First-principles data

NaSnHBr2 (space group P4/mmm) by PET-MAD-S 1.6 (machine-learned potential) => ΔH_f -0.72 eV per atom
rock-salt CdO by r2SCAN+D3(BJ) (remark: doubtful: the gap is so narrow that the bands may be crossed or inverted) => calculated minimum direct band gap 1.546 eV; vs observed: smallest direct gap = 2.3 eV (approximate)
cubic SrTiO3, [110] axis strained uniaxially by -2% by PET-MAD-S 1.6 (machine-learned potential) => E(ε) − E(0) 4.322 meV/atom, tension-positive uniaxial stress -5.861 GPa
Pb2HfTiO6 (space group P4/mmm) by r²SCAN (remark: doubtful: it includes the strain energy of another functional's geometry) => ΔH_f -2.68 eV per atom
ZrSeTe, atomically thin sheet by HSE06 (remark: doubtful: this k-mesh is coarse for a metal) => WF 4.75 eV
CdZn3STe3 (space group Pm), +1% (001) biaxial strain by PBE => E(ε) − E(0) 1.072 meV/atom, direction-averaged in-plane stress σ_ip (positive for tension) 0.689 GPa
WMoO6 (space group P4/n), +2.4% equibiaxial strain in (001), other strain components zero by PBEsol => mean nearest-neighbour (NN) spacing 1.809 Å, smallest first-neighbour distance of oxygen 1.713 Å, first-shell O bond distance (max.) 1.905 Å
Sr2LuNi3O7 (space group Pmm2) by PBE+U => largest on-site spin moment 1.660 μB
δ′-LiAl3 (space group Pm-3m), +1.5% uniaxial strain along [111], other dimensions held by CHGNet 0.3.0 (machine-learned potential) (remark: without LO-TO splitting) => highest optical phonon frequency at Γ 330 cm^-1
Mn2AlNbS6 (space group R3), on the lattice of Cd2AlNbS6 by PBE (remark: doubtful: the gap is so narrow that the bands may be crossed or inverted) => calculated bandgap 0.11 eV
WNbCN (space group P-6m2), constrained to the HfNbCN lattice by r²SCAN => N(E) within ~0.2 eV of E_F 0.476 states/eV per atom, average band velocity magnitude at E_F 4.640 10⁵ m/s
AuAg9In2 (space group Cmmm), +2.4% equibiaxial strain in (001), other strain components zero by PET-OMAD-S (machine-learned potential) => E(ε) − E(0) 12.95 meV/atom, direction-averaged in-plane stress σ_ip (positive for tension) 4.589 GPa
Cd4HgTe5 (space group R3m) by Stillinger-Weber (force field) => lowest q = 0 optical phonon frequency ν_opt (minus sign if imaginary) 26.90 cm^-1
Mo2SSe3 (space group P2/m) by r2SCAN+D3(BJ) => average volume per atom 19.8 A^3/atom
Ba2RuTaO6 (space group Fm-3m), [001] axis strained uniaxially by +3% by r²SCAN => calculated bandgap 0.00 eV
HfSnS4 (space group Cmmm), [100] axis strained uniaxially by -1.5% by optB88-vdW => N(E) within ~0.2 eV of E_F 0.079 states/eV per atom
WTiS3Se (space group P3m1) by rev-vdW-DF2 => theoretical density 5.944 g/cm3, mean nearest-neighbour (NN) spacing 2.443 Å, lattice parameter a 3.315 Å, c-axis length 11.94 Å, ⟨d⟩ from the Ti site to its 6 NNs 2.408 Å
TiSiC2 (space group P3m1) by LDA (remark: doubtful) => reciprocal of the direction-averaged inverse hole effective mass 0.702 m₀
MgZnO2 (space group P3m1) by HSEsol => calculated minimum direct band gap 3.418 eV; vs observed: MgZnO2 (alloy, P63mc): band gap = 4.5 eV (film)
AgYSTe (space group R3m) by SevenNet-l3i5 (machine-learned potential) => ΔH_f -1.07 eV per atom
AlP (space group P63mc), constrained to the AlAs lattice by LDA => static dielectric constant 11.4; vs observed: unstrained AlP (zincblende, F-43m): static permittivity = 9.8
InAl2N3 (space group Cc), +1.5% equibiaxial strain in (010), other strain components zero by PBE0@PBE => calculated minimum direct band gap 3.707 eV
InB2P3 (space group Fmm2) by LDA (remark: doubtful) => N(E) within ~0.2 eV of E_F 0.102 states/eV per atom
TiSnS4 (space group P-3m1), +0.8% biaxial strain in the (0001) plane by PBE+D3(BJ) => average volume per atom 20.6 A^3/atom
α-cristobalite SiO2 (space group P41212) by optB88-vdW => calculated bandgap 5.50 eV; vs observed: SiO2 (phase not stated): band gap = 9.0 eV (indirect)
rock-salt PbSe (space group Fm-3m) by rVV10 => calculated minimum direct band gap 0.356 eV; vs observed: smallest direct gap = 0.29 eV (rocksalt, 300 K, direct)
ScFeGe (space group P-62m), +0.8% uniaxial strain along [0001] by PBE => N(E) within ~0.2 eV of E_F 1.002 states/eV per atom, spin polarization P close to the Fermi level -50.55 %, largest on-site spin moment 1.966 μB, E(ε) − E(0) 0.304 meV/atom, tension-positive uniaxial stress 0.872 GPa; vs observed: ScFeGe (P-62m): ordered moment = 0.53 μB (for Fe, at 4 K, by neutron diffraction, on a single crystal)
MgPdF4 (space group Cmmm), constrained to the MgNiF4 lattice by PBE => N(E) within ~0.2 eV of E_F 1.263 states/eV per atom
W3MoTe8 (space group Pm) by LDA => N(E) within ~0.4 eV of E_F 0.288 states/eV per atom
beta′-AgZn (space group Pm-3m) by vdW-DF => N(E) within ~0.2 eV of E_F 0.260 states/eV per atom, average band velocity magnitude at E_F 13.97 10⁵ m/s
HfTi3Se6S2, atomically thin sheet, constrained to the HfSn3Se6S2 lattice by r²SCAN => reciprocal of the direction-averaged inverse hole effective mass 0.161 m₀
MoTe2, sheet by RPBE (remark: without LO-TO splitting) => highest optical phonon frequency at Γ 268 cm^-1